Calculated properties

According to HSE06, stannite copper cadmium tin sulfide [I4̄2m] (uniaxial [100] strain of +1%, laterally clamped) has a calculated minimum direct band gap of 1.205 eV, an elastic strain energy of 0.530 meV atom⁻¹ and a σ_uniaxial (tensile > 0) of 0.897 GPa. In experiments on unstrained Cu2CdSnS4 (I-42m), the band gap is 1.38 eV.
At the rev-vdW-DF2 level, ClLuSe [Pmmn] shows a B0 of 28 GPa.
According to HSE06, RuSiZr [Pnma] has a density of states within about 0.4 eV of the Fermi energy of 0.229 states/eV per atom and an energy per atom referenced to the P6̄2m structure of -6.55 meV atom⁻¹.
At the LDA level, BaAg2VTeS2Se [P1] (on the lattice of BaAg2HfTeS2Se) shows a net magnetic moment μ of 0.12 μB/atom.
According to HSE06, Al₃NiRu [P3m1] has a calculated band gap Eg of 0.00 eV.
At the PBEsol level, Al₅AsGa₃N₇ [R3m] shows a density of states within about 0.4 eV of the Fermi energy of 0.137 states/eV per atom.
At the r2SCAN level, Sr2FeTaO6 [Fm-3m] (remark: doubtful: two programs disagree under PBEsol) shows a Voigt–Reuss–Hill shear modulus of 98.08 GPa, an E_Hill of 248.3 GPa, a C11 of 304.9 GPa, a Poisson's ratio (Voigt–Reuss–Hill average) of 0.266, a longitudinal wave velocity of the polycrystalline aggregate of 6.783 km s⁻¹ and a S-wave velocity of the polycrystalline material of 3.830 km s⁻¹.
At the r2SCAN+D3(BJ) level, Cu2Al3 [P-3m1] (-1.6% biaxial strain in the (10-10) plane) shows a density of states within about 0.2 eV of the Fermi energy of 0.214 states/eV per atom.
At the MACE-MPA-0 (machine-learned potential) level, tantalum monosulfide (TaS) [I4₁md] shows a Voigt–Reuss–Hill shear modulus of 117.0 GPa, an E_Hill of 305.8 GPa, a C11 of 480.1 GPa, a C12 of 199.2 GPa, a C13 of 189.2 GPa and a C33 of 317.8 GPa.
At the HSE06 level, BMg₂N₃Zn [P6₃/mmc] ((0001) plane strained biaxially by -0.75%) shows an average electron effective mass of 0.29 mₑ.
At the WC level, A15 Nb₃Te shows a density of states within about 0.2 eV of the Fermi energy of 0.540 states/eV per atom.
At the HSE06@PBE level, alpha-silver antimony sulfide [C2/c] ((100) plane strained biaxially by -1.2%) shows a calculated minimum direct band gap of 2.312 eV. When unstrained AgSbS2 (miargyrite, C2/c) is measured, the band gap is 1.7 eV.
According to HSE06, Sc2InGa2N5 [P-1] (P-1 order with 56% unlike pairs) (remark: doubtful: it includes the strain energy of another functional's geometry) has an energy difference ΔE with respect to the C2/m ordered configuration of -0.627 meV atom⁻¹.
At the vdW-DF-cx level, Ir₂NpSi₂ [P4/nmm] (ε_[001] = +1.5%, uniaxial) (remark: not the ground state) shows a calculated band gap Eg of 0.00 eV.
At the MACE-MPA-0 (machine-learned potential) level, ZrMo2CrN4 [P3m1] shows a Voigt–Reuss–Hill shear modulus of 135.0 GPa, an E_Hill of 351.4 GPa, a C11 of 427.4 GPa, a C12 of 165.8 GPa, a C13 of 232.8 GPa and a C33 of 598.7 GPa.
According to PET-OMAD-S+D3(BJ) (machine-learned potential), AsGa₅P₂Sb₂ [I4̄m2] (keeping the In₅P₂AsSb₂ lattice) has a C44 of 32.20 GPa, a Poisson's ratio (Voigt–Reuss–Hill average) of 0.057, a longitudinal wave velocity of the polycrystalline aggregate of 3.685 km s⁻¹, a S-wave velocity of the polycrystalline material of 2.525 km s⁻¹ and a Debye temperature from elastic constants of 268.2 K.
According to r2SCAN, Pt₂Se₅TeZr [Cm] has a volume per atom of 25.7 Å3/atom.
According to PET-OMat-S (machine-learned potential), V2Al5Fe [Cmmm] (at 2.5 GPa) has a volume per atom of 14.0 Å3/atom.
At the r2SCAN+rVV10 level, SSeSn [Ima2] shows an average electron effective mass of 0.59 mₑ.
At the HSE06 level, vanadium aluminum carbide (V₂AlC) [R3̄m] (remark: doubtful: it includes the strain energy of another functional's geometry) shows an energy per atom referenced to the P63/mmc structure of 106.9 meV atom⁻¹.
At the r2SCAN level, B₄CdMg [Fmmm] shows an E_form of 0.17 eV atom⁻¹.
At the PBEsol level, AlAs₂Ga [Pmc2₁] shows a lowest optical phonon frequency at Γ (imaginary shown as negative) of 56.43 cm⁻¹.
At the r2SCAN+rVV10 level, Hf₄O₄Ti₃Zr [Cm] shows a density of states within about 0.4 eV of the Fermi energy of 0.308 states/eV per atom.
At the HSE06 level, CuMgRbTe₂ [I4̄m2] (ε_[110] = +2%, uniaxial) shows a calculated minimum direct band gap of 2.584 eV, an elastic strain energy of 0.826 meV atom⁻¹ and a σ_uniaxial (tensile > 0) of 0.481 GPa.